Simulation summary

| Crystal | Space group | Case | Method | Remark | Calculated band gap [eV] | lab value |
|---|---|---|---|---|---|---|
| TiCl4 | P2/c | - | optB88-vdW | - | 2.29 | - |
| K2Ge2CS | P3m1 | (11-20) surface, 7.0 Å film | PBE+D3(BJ) | - | 0.43 | - |
| VPBr | P63mc | - | LDA | - | 0.00 | - |
| HfWVIrO8 | Pmmm | - | LDA | - | 0.00 | - |
| Sc2BiO4Br(101) surface | P4/mmm | 3.6 Å thick film | HSEsol | - | 3.36 | - |
| CsTlI2(10-10) surface | P-3m1 | 13.5 Å thick film | PBEsol | - | 2.82 | - |
| Hf2CN | P4/mmm | (110) surface, 9.2 Å film | r²SCAN | - | 0.00 | - |
| ordered Ge0.75Si0.25O2 | C2 | - | PBEsol | - | 3.75 | - |
| Sb2SSeI2 | Pmc21 | sheet, 2 layers | HSE06@PBE | - | 2.12 | - |
| GeSi2N4(010) surface | P21/m | 7.4 Å thick film | r2SCAN+D3(BJ) | - | 1.31 | - |
| AgTlTe(010) surface | Pnma | 7.3 Å thick film | HSE06@PBE | - | 1.26 | - |
| ZnSnSb2(110) surface | I-42d | 6.6 Å thick film | HSEsol | doubtful: so small a gap may close between the k-points | 0.08 | bulk ZnSnSb2 (chalcopyrite, I-42d): band gap = 0.4 eV |
| HfZrCl8 | P2 | - | r²SCAN | - | 4.06 | - |
| MoP2 | C2/m | - | optB88-vdW | - | 0.00 | MoP2 (orthorhombic Cmc21): band gap = 0 eV (metallic, no gap) |
| In5GaN6 | P31m | (10-10) surface, 10.4 Å film | r2SCAN+D3(BJ) | - | 0.63 | - |
| ordered TiNiSi0.25Ge0.75 | P-43m | - | PBEsol | - | 0.68 | - |